Computed values

## Pb2SrTi3O9 [Cmmm], at 4 GPa
DFT (LDA) results
atomic volume: 12 Å³/atom

## tetragonal LiBO2
DFT-PBEsol results
atomic volume: 7 Å³/atom
measured: LiBO2 (P21/c): volume = 9.26 Å³/atom (diffraction)

## ordered Ge0.25Si0.75 [R3m]
Tersoff (force field) results
atomic volume: 21 Å³/atom

## PbHgSeTe [P4/mmm], at 6 GPa
PET-OMAD-S (machine-learned potential) results
atomic volume: 26 Å³/atom

## ordered Mg0.75Zn0.25O [R3m], biaxially strained by -1% in the (0001) plane
rigid-ion Morse (force field) results
atomic volume: 9 Å³/atom

## Ge7C [P-43m]
PET-MAD-S 1.6 (machine-learned potential) results
atomic volume: 20 Å³/atom

## Ce2RuAlO6 [P4/mmm]
PET-OMat-S (machine-learned potential) results
atomic volume: 12 Å³/atom

## Sn2HfS6 [P-3m1]
PET-OMat-S+D3(BJ) (machine-learned potential) results
atomic volume: 22 Å³/atom

## hexagonal CsCdBr3, +1% uniaxial strain parallel to [11-20]
PET-OMAD-S (machine-learned potential) results
atomic volume: 34 Å³/atom
measured: unstrained CsCdBr3 (P63mc): volume = 34.87 Å³/atom (293 K, diffraction)

## La2FeScO6 [P4/mmm]
DFT-PBEsol results
atomic volume: 12 Å³/atom

## wurtzite InN
PBE+D3 results
atomic volume: 16 Å³/atom
measured: volume = 15.39 Å³/atom (diffraction)

## InGaAsSb [Cm]
DFT-PBEsol results
atomic volume: 29 Å³/atom

## HfSnSi2O8 [P3], at 4 GPa
DFT-r2SCAN results
atomic volume: 18 Å³/atom

## Ba2SbTaO6 [P4/mmm]
MACE-MPA-0 (machine-learned potential) results
atomic volume: 16 Å³/atom

## Cu3Au-type MnNi3, biaxially strained by -2.25% in the (001) plane
SevenNet-l3i5 (machine-learned potential) results
atomic volume: 11 Å³/atom
measured: unstrained MnNi3 (Pm-3m): volume = 11.60 Å³/atom (diffraction)

## AsTe2I [Pmma]
PET-MAD-S 1.6 (machine-learned potential) results
atomic volume: 34 Å³/atom

## AlGe2TaO6 [Fm-3m]
DFT (LDA) results
atomic volume: 11 Å³/atom

## ordered Cd0.5Hg0.5Br2 [P-4m2]
PET-OMat-S+D3(BJ) (machine-learned potential) results
atomic volume: 33 Å³/atom

## SnFeGe [Ima2], no spin
DFT-PBEsol results
atomic volume: 16 Å³/atom

## paraelectric LiTaO3, -0.75% uniaxial strain parallel to [1-100]
DFT-PBEsol results
atomic volume: 11 Å³/atom
measured: unstrained LiTaO3 (R3c): volume = 10.57 Å³/atom (293 K, diffraction)

## KNaMgF4 [I4mm], biaxially strained by -1.2% in the (001) plane
DFT-PBEsol results
atomic volume: 14 Å³/atom

## CaCu5-type LaNi5 [P6/mmm], +0.8% biaxial strain in the (0001) plane
DFT-PBEsol results
atomic volume: 14 Å³/atom
measured: unstrained LaNi5 (P6/mmm): volume = 14.42 Å³/atom (diffraction)

## Pb2SSe [P4/mmm], at 3 GPa
DFT-r2SCAN results
atomic volume: 27 Å³/atom

## Si6C5Ge [P31m]
DFT-PBE results
atomic volume: 12 Å³/atom

## ordered InCl0.75Br0.25 [P4/mmm]
optB88-vdW results
atomic volume: 28 Å³/atom

## Ba2HfO4 [I4/mmm]
DFT-PBEsol results
remark: doubtful
atomic volume: 16 Å³/atom

## zinc-blende Si0.5Ge0.5 [F-43m]
RPBE results
atomic volume: 23 Å³/atom

## Cd2Si2Sb3I3 [Cm]
rev-vdW-DF2 results
atomic volume: 29 Å³/atom

## W3MoO12 [I4mm], -1.6% uniaxial strain along [110]
DFT-r2SCAN results
atomic volume: 14 Å³/atom

## ordered SnS0.5Se0.5 [R-3m], biaxially strained by -0.5% in the (11-20) plane
DFT-PBEsol results
atomic volume: 25 Å³/atom

## MnIrGa2 [P4/mmm], +1% uniaxial strain parallel to [100]
DFT-PBEsol results
atomic volume: 13 Å³/atom

## wurtzite GaSb, at 2 GPa
vdW-DF-cx results
atomic volume: 28 Å³/atom